Calculated properties

| compound | space group | system | theory | calculated band gap [eV] | observed |
|---|---|---|---|---|---|
| Pb2HfTiO6 | P4mm, No. 99 | - | GW (G0W0@PBE) | 3.57 | - |
| NaAgB2Se4 | I422, No. 97 | under 4 GPa pressure | GGA-PBEsol | 0.71 | - |
| Ca2Zn2S3Se | P3m1, No. 156 | - | GW (G0W0@PBE) | 2.64 | - |
| cubic strontium fluoride | - | under biaxial strain of +1% in the (001) plane | SCAN | 7.19 | - |
| ScGe2SbS5 | P3m1 | - | rev-vdW-DF2 | 0.78 | - |
| YScAlN3 | Imm2 | at 4 GPa | GGA-PBEsol | 0.42 | - |
| HfSSe | P2/m, No. 10 | under biaxial strain of +1.5% in the (100) plane | PBE+D3(BJ) | 0.48 | - |
| gallium phosphate | I-4, No. 82 | - | HSE06@PBE | 6.80 | GaPO4 (P3121): band gap 7.1 eV |